Simulation summary

Within GGA-PBEsol, Y4MgZnS8 (F-43m) (+0.75% uniaxial strain along [111]) is found to have a strain energy per atom of 0.318 meV/atom and a uniaxial stress (tension positive) of 0.628 GPa.

Within mBJ, Zn$_7$S$_4$Se$_3$ (#160) is found to have a hole effective mass (harmonic mean over directions) of 0.584 m_0.

Within revPBE, NaLiFe2P2 (P4mm) (+0.5% biaxial strain in the (001) plane) is found to have a computed energy gap of 0.00 eV.

Within LDA, MgZnO2 (Fd-3m) (remark: doubtful: it includes the strain energy of another functional's geometry) is found to have a ΔH$_f$ of -2.32 eV per atom.

Within GGA-PBEsol, Ru$_5$Pt$_3$ (#187) (-1% (0001) biaxial strain) is found to have a computed energy gap of 0.00 eV.

LuScTa$_2$O$_8$ (#3) (-1.5% (001) biaxial strain) was studied in GGA-PBE (remark: doubtful), where its CBM effective mass equals 1.91 m_0.

Sc$_3$CoC$_4$ (#71) (+1% (001) biaxial strain) was studied in GGA-PBE, where its volume equals 11.3 Å³/atom. Experimentally, unstrained Sc3CoC4 (Immm) has a volume of 11.11 Å³/atom (293 K, diffraction).

Within PBE+D3(BJ), Bi2SSeTe (R3m) (-1% biaxial strain in the (0001) plane) is found to have a lattice parameter a of 4.130 Å, a unit-cell edge length c of 28.98 Å, a density ρ of 7.641 g/cm3, an average nearest-neighbour interatomic distance of 2.940 Å, a shortest S nearest-neighbour distance of 2.956 Å and a longest S–X distance (X = first-shell neighbor) of 2.995 Å.

Within GGA-PBEsol, KLaHf$_2$O$_6$ (#38) is found to have a volume of 13.8 Å³/atom.

indium (In) (#141) was studied in GGA-PBEsol (remark: without LO-TO splitting), where its highest phonon wavenumber at q = 0 (without LO–TO splitting) equals 119 cm^-1.

ordered CuCl$_{0.5}$I$_{0.5}$ (#156) was studied in SevenNet-0 (machine-learned potential) (remark: without LO-TO splitting), where its highest phonon wavenumber at q = 0 (without LO–TO splitting) equals 226 cm^-1.

Within r²SCAN, MnFe$_2$Al (#139) (+1.5% (100) biaxial strain) is found to have a net magnetic moment μ of 0.97 μB per atom. In experiments on unstrained MnFe2Al (Fm-3m), the saturation moment per atom is 0.395 μB (magnetization).